DFT results

PbHg₃TeSe₃ (Cm), on the lattice of CdHg3TeSe3 by TASK → calculated bandgap 1.49 eV
CdHgZn₂S₄ (P-42m) by HSE06 → calculated bandgap 1.99 eV
BaInCu₂ (R3m) by HSE06 → calculated bandgap 0.00 eV
Pb₂HfSnO₆ (Imm2), on the lattice of Pb2HfTiO6 by HSE06 → calculated bandgap 2.77 eV
CaFeOS (P2₁) by HSE06 → calculated bandgap 3.02 eV; vs measured: CaFeOS (polar hexagonal layered, CaZnOS type, P63mc): band gap = 1.43 eV (powder, diffuse reflectance UV-visible spectroscopy)
SrAl2O4 (C2) by DD-RSH-CAM → calculated bandgap 8.29 eV; vs measured: SrAl2O4 (P21): band gap = 6.5 eV
w-BAs by GFN1-xTB (tight binding) → calculated bandgap 2.00 eV; vs measured: BAs (cubic (zinc blende), F-43m): band gap = 1.82 eV (single crystal, 300 K, UV-visible absorption)
RbLiCd₃O₄ (Cm), +1% uniaxial strain along [010], other dimensions held by DD-r2SCANH → calculated bandgap 2.85 eV